Crystal & Symmetry & Case & Theory & Remark & Result & measured \\
\hline
orthorhombic HgMgS$_{2}$ & Pmn2$_{1}$ & - & PET-OMAD-S (machine-learned potential) & - & heat of formation -0.80 eV per atom & - \\
orthorhombic In$_{2}$RhLa & Cmcm & - & GGA-PBEsol & - & atomic volume 22.5 A^3/atom & volume = 22.85 Å³/atom (diffraction) \\
tetragonal AlTiN(100) & I$\bar{4}$m2 & thickness t = 6.2 Å & r²SCAN & - & average nearest-neighbor distance ⟨d$_{NN}$⟩ 2.005 angstrom; geometric slab thickness excluding atomic radii 5.174 angstrom; closest atom–atom distance 1.967 angstrom & - \\
Cu3AsS4 & Pmn21 & Pd substituting for As, 1 in 4 & r²SCAN & - & computed energy gap between occupied and unoccupied states 0.000 eV & - \\
HfZr3CN3 & P4mm & neutral Zr-on-Hf antisite, 32-atom cell & LDA & - & electronic DOS in a window of about ±0.4 eV centered on the Fermi energy 0.297 states/eV per atom & - \\
1T-NbS$_{2}$ & P$\bar{3}$m1 & Si-for-S substitution, 2.78% Si doping & HSE06+D3(BJ) & doubtful: the cell isn't fully relaxed & electronic DOS in a window of about ±0.4 eV centered on the Fermi energy 0.277 states/eV per atom & - \\
cubic BiIrTh(110) & F$\bar{4}$3m & thickness t = 7.2 Å & PET-MAD-S 1.6+D3(BJ) (machine-learned potential) & - & γ$_{surf}$ 1.31 J m-2 & - \\
PNF2 & Cmc21 & - & HSE06+D3 & - & atomic volume 14.0 A^3/atom & volume = 14.20 Å³/atom (diffraction) \\
rhombohedral MoWSe$_{4}$ & R3m & neutral antisite W on the Mo sublattice, 24-atom supercell, elemental reference states & PET-OMat-S (machine-learned potential) & doubtful: it includes the strain energy of another functional's geometry & energy of formation 0.41 eV & - \\
Ga3AlAs4 & R3m & neutral Ga-on-Al antisite (site 2 of 2), 48-atom cell & r²SCAN+D3(BJ)-ATM & - & computed largest eigenvalue gap in the neighborhood of the Fermi level 1.202 eV; computed energy gap between occupied and unoccupied states 1.202 eV & Ga0.75Al0.25As (alloy, F-43m): band gap = 1.81 eV (film, 300 K, direct, reflectivity) \\
K2Li2SSe & P4mm & P substituting for S, 1 in 4 & r²SCAN+rVV10 & doubtful: it includes the strain energy of another functional's geometry & substitutional energy 3.47 eV & - \\
rhombohedral ZrHf$_{6}$CN$_{6}$ & R3m & neutral Hf monovacancy (site 3 of 6), 42-atom supercell & HISS & - & electronic DOS in a window of about ±0.4 eV centered on the Fermi energy 0.191 states/eV per atom & - \\
cubic Cr$_{3}$Ge & Pm$\bar{3}$n & Cu-for-Ge substitution, 1/8 substitution & OFR2 & doubtful: it includes the strain energy of another functional's geometry & substitutional energy 1.23 eV & - \\
tetragonal IrLaGeN(100) & P4/nmm & thickness t = 8.1 Å & GGA-PBEsol & - & electron work function 3.39 eV & - \\
orthorhombic CuIrLaCa & Amm2 & - & GGA-PBEsol & without LO-TO splitting & top zone-centre optical mode 189 cm^-1 & - \\
trigonal Cu$_{4}$Ag$_{5}$(10$\bar{1}$0) & P31m & thickness t = 12.4 Å & r²SCAN+D3(BJ) & - & γ$_{surf}$ 1.55 J m-2 & - \\
rhombohedral Al$_{4}$NiRh$_{2}$ & R$\bar{3}$m & neutral Ni interstitial, 28-atom supercell, elemental reference states & MACE-MPA-0 (machine-learned potential) & - & energy of formation -1.19 eV & - \\
Ir8In & I4/mmm & Co substituting for Ir (next to 2 In and 10 Ir), 1 in 24 & r²SCAN & - & electronic DOS in a window of about ±0.4 eV centered on the Fermi energy 1.065 states/eV per atom; near-E$_{F}$ spin polarization 0.10 %; total magnetic moment per cell 2.45 μB; maximum site-projected spin moment 2.040 μB & - \\
trigonal LiCsTeCl$_{6}$ & P312 & neutral Cl interstitial, 27-atom supercell & r²SCAN & doubtful: the cell, or its vacuum, may be too small for this result & total magnetic moment per cell 0.333 μB; maximum site-projected spin moment 0.197 μB & - \\
ZnCdW2Se8 & P2 & - & GGA-PBEsol & - & heat of formation -0.18 eV per atom & - \\
InAlS2 & I4/mcm & (100) surface, 7.8 Å film & HSE & doubtful: it includes the strain energy of another functional's geometry & γ$_{surf}$ 0.06 J m-2 & - \\
Mg2Sc2Ag3Zn & P-4m2 & neutral Sc vacancy, 32-atom cell & GGA-PBEsol & - & electronic DOS in a window of about ±0.4 eV centered on the Fermi energy 0.607 states/eV per atom & - \\
monoclinic AuLaO$_{3}$(100) & P2$_{1}$/m & thickness t = 3.8 Å & HSEsol & - & computed band gap 3.31 eV & - \\
CaSn4Se6 & Cmm2 & - & MS-PBEl & - & electronic DOS in a window of about ±0.4 eV centered on the Fermi energy 0.385 states/eV per atom & - \\
cubic Hf$_{4}$Si$_{3}$Ge & Pm$\bar{3}$m & - & r²SCAN & - & electronic DOS in a window of about ±0.4 eV centered on the Fermi energy 0.238 states/eV per atom; formation energy referenced to the Fm$\bar{3}$m phases of HfSi and HfGe 1.254 meV atom⁻¹ & - \\
trigonal ZnS & P3m1 & As-for-Zn substitution (site 1 of 8), 1/24 substitution & r²SCAN & - & lattice parameter along the a axis 3.815 angstrom; c-axis length 25.18 angstrom; doped-site bond distance d$_{avg}$, averaged over the 4 nearest neighbours 2.577 angstrom; change in cell volume per atom 1.348 % & - \\
ordered Rb$_{0.75}$K$_{0.25}$H & Pm$\bar{3}$m, no. 221 & V$_{K}^{0}$ center, 32-atom cell & LDA & - & computed largest eigenvalue gap in the neighborhood of the Fermi level 2.663 eV; computed energy gap between occupied and unoccupied states 0.000 eV & - \\
rhombohedral Al$_{6}$Ti$_{7}$ & R$\bar{3}$m & neutral Ti monovacancy (14-fold site), 52-atom supercell & BLYP & - & electronic DOS in a window of about ±0.4 eV centered on the Fermi energy 0.924 states/eV per atom & - \\
full-Heusler Co$_{2}$MnSi & - & W-for-Mn substitution, 1/8 substitution & HSE & doubtful: it includes the strain energy of another functional's geometry & substitutional energy -0.04 eV & - \\
beta-AlAgO$_{2}$ & - & Co-for-Al substitution, 1/8 substitution & HSE & - & computed largest eigenvalue gap in the neighborhood of the Fermi level 2.219 eV; computed energy gap between occupied and unoccupied states 2.219 eV; total magnetic moment per cell 4 μB; maximum site-projected spin moment 3.041 μB & undoped AlAgO2 (Pna21): band gap = 2.83 eV \\
monoclinic SnVHfS$_{6}$ & Cm & freestanding sheet, N = 2 layers & r²SCAN+D3(BJ) & - & cleaving energy 0.36 J m-2 & - \\
orthorhombic Zn$_{5}$Rh$_{6}$B & Immm & - & AM05 & doubtful: it includes the strain energy of another functional's geometry & heat of formation -0.36 eV per atom & - \\